Computed values

MS-PBEl predicts that Cu3Au-type SnNi3 (remark: doubtful: it includes the strain energy of another functional's geometry) has a formation energy of -0.20 eV/atom. As measured, SnNi3 (P63/mmc) has a formation enthalpy of -93.8 kJ/mol, or -0.243 eV per atom.

MACE-MPA-0 (machine-learned potential) predicts that In2AsP [No. 129] (2 + 2 superlattice) has a formation energy of -0.02 eV/atom.